DFT results

Compound & Space group & System & Functional & Remark & Calculated VBM–CBM gap [eV] & measured \\
\hline
HgCd2S2Se & P3m1 & - & LDA & - & 0.00 & - \\
Pb3SnTe4 & Cmmm & - & HSE06 & - & 0.78 & - \\
ScFeO3 & P4mm & - & HSE06 & - & 3.81 & - \\
HfS2I2 & P-1 & - & revM06 & - & 3.93 & - \\
ordered SnSe$_{0.75}$Te$_{0.25}$ & - & nanosheet & HSE06 & - & 0.97 & - \\
CuCdAlSe3 & Cm & - & optB88-vdW & - & 0.28 & - \\
bismuth selenoiodide & P2$_{1}$/m, #11 & +1% (100) biaxial strain & HSE06+D3(BJ) & - & 1.85 & unstrained BiSeI (Pnma): band gap = 1.29 eV (powder, diffuse reflectance) \\
RaPbCl$_{6}$ & R$\bar{3}$, #148 & - & M05 & - & 3.70 & - \\
Li$_{2}$CdSiSe$_{4}$ & I$\bar{4}$2m, #121 & - & M05 & - & 3.88 & - \\
VCo$_{3}$ & P6$_{3}$/mmc, #194 & +1.5% (0001) biaxial strain & HISS & - & 0.00 & - \\
Sc$_{2}$MnAuC & P4/mmm, #123 & - & HSE06 & not the ground state & 0.00 & - \\
Hg3Mg5S7Se & P3m1 & - & r²SCAN & - & 1.04 & - \\
Nb$_{2}$S$_{5}$ & Pmma, #51 & - & HSE06 & - & 0.00 & - \\
CuSnSb$_{2}$ & I$\bar{4}$2d, #122 & -0.75% (001) biaxial strain & r²SCAN & - & 0.00 & - \\
Hg$_{3}$S$_{2}$Se & P$\bar{4}$m2, #115 & P$\bar{4}$m2 atomic arrangement with 44% mixed pairs & HSE06 & - & 0.17 & - \\
ordered RhAl$_{0.625}$Ga$_{0.375}$ & P1, #1 & P1 atomic arrangement with 58% mixed pairs & r²SCAN+SOC & - & 0.00 & - \\